We ran r²SCAN on geikielite (TiMgO3) (No. 148) (-2.4% uniaxial strain along [1-100]) and found that its volume is 10 Å³/atom. In experiments on unstrained TiMgO3 (R-3), the volume is 10.25 Å³/atom (diffraction).
When AuMoZr2 (No. 225) is calculated with HISS, the volume is 19 Å³/atom.